Computed values

Compound & Space group & System & Theory & Result & observed \\
\hline
Ge2Sb2Se5 & Cm & - & r²SCAN & density 5.420 g/cc; mean nearest-neighbour distance 2.619 angstrom; a 12.73 angstrom; lattice parameter b 5.705 angstrom; c lattice constant 8.972 angstrom; cell angle beta (conventional cell) 132.6 deg & - \\
ReTiSe4 & P-6m2 & - & rev-vdW-DF2 & average DOS within approximately ±0.2 eV of the Fermi level 0.724 states/eV per atom & - \\
Ta3NbC4 & Pmm2 & +1.5% uniaxial strain along [001], other dimensions held & r²SCAN & computed band gap 0.00 eV & - \\
K2NiF4-type MnSr2O4 & - & - & PET-OMat-S (machine-learned potential) & cell volume per atom 13.4 A^3/atom & volume = 12.80 Å³/atom (diffraction) \\